Computed values

According to r2SCAN with independent particles and HSE06's gap, where absorption reaches 1 per μm, GeNb2O6 (Cc, monoclinic) (remark: by direct transitions alone, 0.06 eV above the indirect gap) has a threshold energy hν for an absorption coefficient of 1 per micron of 2.75 eV. At the r2SCAN level, La2AlSiH3 (Pm) shows a calculated bandgap of 0.00 eV. According to r2SCAN with independent particles and HSE06's gap, Nb2Pd3S8 (Pbam) has a theoretical maximum solar cell efficiency for a film 100 nm thick of 24.8 %. According to r2SCAN, Lu6(BO3)4(CO3)2(C2O4) (C2/c, monoclinic) has an atomic volume of 13.0 Å³/atom. At the r2SCAN level, antiperovskite SrPt3P shows a ρ of 12.68 g/cm3, an energy relative to competing phases of -31 meV/atom, an atomisation energy per atom of 5.38 eV atom⁻¹ and a DOS at the Fermi level of 0.44 per eV per atom. At the HSE06 level, Sr2HfZrO6 (P21/c) shows an atomic volume of 13.7 Å³/atom. According to the Wannier-Mott model (on r2SCAN's masses and permittivity), hexagonal HgO (P3_121, trigonal) has a Wannier exciton Bohr radius a_X of 3.2 angstrom and an E_b (Wannier-Mott) of 0.396 eV. According to r2SCAN+rVV10, K2NiS2 (Ibam, orthorhombic) has a magnetization M of 0.00 μB/atom. According to LDA, ZnC2 (P-3m1, trigonal) has an atomic volume of 10.5 Å³/atom. According to r2SCAN+rVV10, Cs2PdF4 (P4/mmm, tetragonal) has an atomic volume of 23.7 Å³/atom. At the HSE06, of the electrons alone, at long wavelengths level, CsLu(CO3)2 (R-3m, rhombohedral) shows a birefringence magnitude of 0.172 and a refractive index (RI) of 1.583. At the PBEsol level, CaZrTa2N4 (P-3m1, trigonal) (wavelength: 633, thickness: 10) shows a 633 nm reflectivity of 52 %, a LSPR quality factor −ε′/ε″ (λ = 633 nm) of 0.00, a CIE 1976 lightness (L*) of 77, an a* of -3, a colour coordinate b* of 7 and a chroma C* of 7. At the r2SCAN level, cubic BaCl2 (Fm-3m, cubic) (remark: without LO-TO splitting) shows a top zone-centre optical mode of 164 cm-1. Measurements on NaSbO3 (ilmenite, R-3) find a band gap of 3.6 eV. At the HSE06 level, NaSbO3 (R-3c, rhombohedral) shows a calculated minimum vertical gap between the valence and conduction bands of 2.82 eV. According to PBEsol, Zr5CSb3 (P6_3/mcm, hexagonal) has a mean linear thermal expansion coefficient at room temperature (full QHA, PBEsol) of 9.7 ppm/°C and a PBEsol percentage of the other modes' thermal expansion cancelled at room temperature by phonons that stiffen on expansion of 0.0 %. According to r2SCAN, CaPtH2 (P4/mmm, tetragonal) has an atomic volume of 12.0 Å³/atom. According to r2SCAN+rVV10, K2ZrS3 (Cmc21) has a ρ of 2.58 g/cm3, an energy relative to competing phases of 20 meV/atom and an atomisation energy per atom of 4.56 eV atom⁻¹. At the r2SCAN+rVV10 level, K3Na3As2 (P2_1/m, monoclinic) shows an atomic volume of 30.0 Å³/atom. According to r2SCAN, TiNb2Re (Fm-3m) has a max. atomic moment of 0.61 μB, a μ_0M_s of 0.00 T, a magnitude of the spin polarization at the Fermi level of 0.0 % and an energy of the lowest non-ferromagnetic order relative to the ferromagnetic state of -12.5 meV per magnetic atom. In the lab, SnWO4 (phase not stated) shows a formation enthalpy of -1163 kJ/mol (298 K). At the r2SCAN level, SnWO4 (I4_1/a, tetragonal) shows an E_form of -1.95 eV atom⁻¹. According to r2SCAN+rVV10, RhTe2 (Pnnm, orthorhombic) has a magnetization M of 0.00 μB/atom. As measured, ThMoB4 (Cmmm) has a volume of 11.35 Å³/atom (diffraction). At the r2SCAN level, ThMoB4 (Cmmm, orthorhombic) shows an atomic volume of 11.4 Å³/atom. According to r2SCAN+rVV10, Tc4Ru (P-3m1) has a magnetization M of 0.00 μB/atom. According to r2SCAN with independent particles and HSE06's gap, where absorption reaches 1 per μm, SrSnS3 (Pnma, orthorhombic) (remark: by direct transitions alone, 0.38 eV above the indirect gap) has a threshold energy hν for an absorption coefficient of 1 per micron of 1.98 eV.